DFT results

| Formula | Symmetry | System | Functional | Remark | Result | measured |
|---|---|---|---|---|---|---|
| hexagonal MoLa₂N₂O₂ | #187 | - | DFT-PBEsol | - | E_form -1.75 eV atom⁻¹ | - |
| Li2SrNb2O7 | I4/mmm | -1% biaxial strain in the (001) plane | PET-OMat-S (machine-learned potential) | - | cell volume per atom 12.3 A^3/atom | unstrained Li2SrNb2O7 (I4/mmm): volume 11.76 Å³/atom (diffraction) |
| IrRh | P4/mmm | -1.5% biaxial strain in the (001) plane | PET-OMAD-S (machine-learned potential) | - | lowest zone-center optical phonon frequency (negative if imaginary) 176.2 cm⁻¹ | - |
| ZnSnS₂ | - | nanosheet | DFT-r2SCAN | doubtful | IP 6.20 eV | - |
| trigonal Hg₃S₂Te | #156 | - | SevenNet-0 (machine-learned potential) | - | G_Hill 8.84 GPa; VRH Young's modulus 24.69 GPa; C11 52.13 GPa; C12 31.01 GPa; C13 31.78 GPa; C33 68.15 GPa | - |
| B1 lanthanum phosphide | - | +3% biaxial strain in the (001) plane, other dimensions held | PBE+D3(BJ) | doubtful | average DOS within approximately ±0.2 eV of the Fermi level 0.099 states/eV per atom | - |
| PdNiGeSi | Pmc21 | -2.4% uniaxial strain along [100] | DFT (LDA) | - | cell length a 3.334 Å; b-axis lattice constant 5.970 Å; lattice constant c 5.428 Å; density 8.172 g/cc; nearest-neighbor distance averaged over all atoms 2.334 Å; shortest Si–X distance (X in the first shell) 2.314 Å | - |
| Cu2Al2SSe3 | C2 | - | PET-OMat-S (machine-learned potential) | - | G_Hill 30.24 GPa; VRH Young's modulus 79.11 GPa | - |
| tetragonal LiAlCl₄ (lithium aluminum chloride) | #115 | - | PBE+D3(BJ) | - | cell volume per atom 19.6 A^3/atom | LiAlCl4 (P21/c): volume 24.63 Å³/atom (diffraction) |
| α-cristobalite SiO2 | P41212 | +3% biaxial strain in the (110) plane | non-SCC DFTB (tight binding) | - | cell volume per atom 14.3 A^3/atom | unstrained SiO2 (P41212): volume 14.35 Å³/atom (diffraction) |
| orthorhombic Ag₃Eu₂Si₅ | #72 | - | PBE+U | - | cell volume per atom 20.1 A^3/atom | - |
| hexagonal soda ash | - | +3% biaxial strain in the (0001) plane | DFT-PBE | - | total energy per atom referenced to zero strain 7.627 meV/atom; average in-plane normal stress (+ tensile, − compressive) 3.218 GPa | - |
| monoclinic B₆N₅Sb | #8 | - | GFN1-xTB (tight binding) | doubtful: it relaxed to a cell whose proportions differ from the given one's by over 8% | cell volume per atom 11.5 A^3/atom | - |
| monoclinic Ni₃IrGe₂Si₂ | #6 | - | DFT-PBEsol | - | cell length a 5.333 Å; b-axis lattice constant 3.370 Å; lattice constant c 5.839 Å; density 9.017 g/cc; nearest-neighbor distance averaged over all atoms 2.333 Å; conventional unit cell angle β 90.14 degrees | - |
| Ga5P3As2 | R3m | - | DFT-PBE | - | density 4.471 g/cc; nearest-neighbor distance averaged over all atoms 2.407 Å; cell length a 3.960 Å; lattice constant c 48.52 Å; average of the 4 shortest interatomic distances from the Ga site 2.426 Å | - |
| trigonal ordered Sn₀.₅Si₀.₅C | #156 | P3m1 order with 12% unlike pairs | DFT-HSE06 | - | theoretical band gap 1.79 eV | - |
| tetragonal BiPb | #123 | -2% biaxial strain in the (110) plane | DFT-PBE | doubtful | total energy per atom referenced to zero strain 2.443 meV/atom | - |
| orthorhombic TaZrSi | #62 | - | DFT-PBEsol | - | density 9.460 g/cc; nearest-neighbor distance averaged over all atoms 2.646 Å; cell length a 6.947 Å; b-axis lattice constant 3.604 Å; lattice constant c 8.419 Å; average of the 9 shortest interatomic distances from the Zr site 2.938 Å | - |
| rhombohedral TiBe₃ | #166 | +2.4% uniaxial strain along [11-20] | DFT-r2SCAN | - | average DOS within approximately ±0.4 eV of the Fermi level 0.335 states/eV per atom; spin polarization around the Fermi energy -0.43 %; largest atomic spin magnetic moment 0.753 μB | - |
| monoclinic ordered SnCd₃Se₂.₅Te₁.₅ | #6 | on the lattice of Sn2Ge6Se5Te3 | rVV10 | - | nearest-neighbor distance averaged over all atoms 2.897 Å; average of the 3 shortest interatomic distances from the Cd site 2.930 Å | - |
| monoclinic Ni₃GeO₄ | #8 | +1% uniaxial strain along [001] | rev-vdW-DF2 | - | theoretical band gap 0.00 eV | - |
| In5Sc3N8 | Cmm2 | - | DFT-PBE | - | theoretical band gap 0.96 eV | - |
| CsCl-type HgLi | #221 | -1.5% uniaxial strain along [110] | DFT-PBEsol | - | lowest zone-center optical phonon frequency (negative if imaginary) 275.9 cm⁻¹ | - |
| trigonal ZnCoO₂ | #156 | - | DFT-PBEsol | not the ground state | magnetic moment per atom 0.73 μ_B/atom | - |
| cubic Zn₈Ag₅ | #217 | +3% uniaxial strain along [111] | DFT-PBEsol | - | cell length a 9.260 Å; density 8.897 g/cc; nearest-neighbor distance averaged over all atoms 2.631 Å; shortest Zn–X distance (X in the first shell) 2.602 Å; longest Zn bond length in the first coordination shell 3.036 Å; ⟨ε⊥⟩ -0.989 % | unstrained Zn8Ag5 (D8_2, I-43m): a = 9.351 Å |
| Si2CN4 | Aea2 | - | PET-MAD-S 1.6 (machine-learned potential) | - | cell volume per atom 13.2 A^3/atom | - |
| GeSi3O8 | C2 | +2% biaxial strain in the (001) plane, other dimensions held | DFT-r2SCAN | - | nearest-neighbor distance averaged over all atoms 1.626 Å; shortest Ge–X distance (X in the first shell) 1.737 Å; longest Ge bond length in the first coordination shell 1.740 Å | - |
| trigonal WC₂SiO₈ | #143 | - | rev-vdW-DF2 | - | E_form -1.38 eV atom⁻¹ | - |
| orthorhombic WTe₃O₁₂ | #25 | - | rev-vdW-DF2 | - | density 6.588 g/cc; nearest-neighbor distance averaged over all atoms 1.887 Å; cell length a 3.781 Å; b-axis lattice constant 3.863 Å; lattice constant c 13.09 Å; average of the 5 shortest interatomic distances from the Te site 1.959 Å | - |
| Ti2WGe6 | C222 | - | MACE-MPA-0 (machine-learned potential) | - | compression modulus 154 GPa | - |
| YGa2N3 | Immm | - | PET-OMAD-S (machine-learned potential) | - | E_form -0.66 eV atom⁻¹ | - |
| rhombohedral CdGaInO₄ | #160 | - | DFT-PBEsol | - | cell volume per atom 12.8 A^3/atom | - |